Simulation summary

| formula | space group | method | volume per atom [A^3/atom] | experiment |
|---|---|---|---|---|
| Na2PdSb | F-43m | r²SCAN | 20.0 | - |
| MgAl3Ge | P4/nmm | r²SCAN | 17.5 | - |
| PrPt4B | P6/mmm | GGA-PBEsol | 16.3 | - |
| ordered CeGe0.5Si1.5 | P-6m2 | GGA-PBE | 20.4 | - |
| MgPt | P4/mmm | r²SCAN | 15.5 | - |
| CsTh2Te6 | Amm2 | r2SCAN+rVV10 | 38.1 | - |
| LiCdGa | Cmcm | r²SCAN | 17.6 | - |
| Li7TiSi | P3m1 | r²SCAN | 17.3 | - |
| (NO2F)(ClF5) | Cm | r2SCAN+rVV10 | 13.2 | - |
| TlSbP2S6 | P21 | r2SCAN+rVV10 | 24.2 | - |
| Sr2YVO6 | P21/c | r²SCAN | 13.2 | - |
| La2CF | I41/amd | r²SCAN | 19.6 | - |
| CdAuSeCl | C2/m | r2SCAN+rVV10 | 24.2 | - |
| Li2IrTlH6 | P-31m | r2SCAN+rVV10 | 13.2 | - |
| MgAuGa | Pnma | r²SCAN | 18.0 | MgAuGa (P-62m): volume 17.62 Å³/atom (296 K, diffraction) |
| BaNb2O6 | P-31m | rev-vdW-DF2 | 15.6 | BaNb2O6 (P21/c): volume 13.86 Å³/atom (diffraction) |
| Cs4PdGa5 | I4mm | r²SCAN | 32.0 | - |
| SrAl2GeO6 | Cmcm | r²SCAN | 12.2 | - |
| CdInSbTe | R3m | r2SCAN+rVV10 | 34.7 | - |
| Y4AsS3 | I4/mmm | r²SCAN | 22.0 | - |
| C14 Laves phase YRe2 | - | r²SCAN | 18.6 | - |
| scandium fluoride (ScF3) | P-3c1 | r²SCAN | 9.8 | ScF3 (Pm-3m): volume 16.15 Å³/atom (300 K, diffraction) |
| Sc2B2O5F2 | Cmmm | r²SCAN | 12.1 | - |
| SrCaTi2O6 | Pmn21 | r2SCAN+rVV10 | 11.5 | - |
| KSnCl3 | Pnma | r2SCAN+rVV10 | 27.5 | - |
| K2TeCl4 | P4/mmm | r²SCAN | 32.2 | - |
| Ba2PdH4 | I4/mmm | r²SCAN | 17.8 | - |
| Mg4Cd2In2Te | P-3m1 | r²SCAN | 24.9 | - |
| La3BBi | Pm-3m | r²SCAN | 30.5 | - |
| Zr4TiTe4 | I4/m | LDA | 23.2 | - |
| cesium lithium molybdate (CsLiMoO4) | Pc | r2SCAN+U | 20.7 | - |
| BaIn3Ge | I4mm | r²SCAN | 28.7 | - |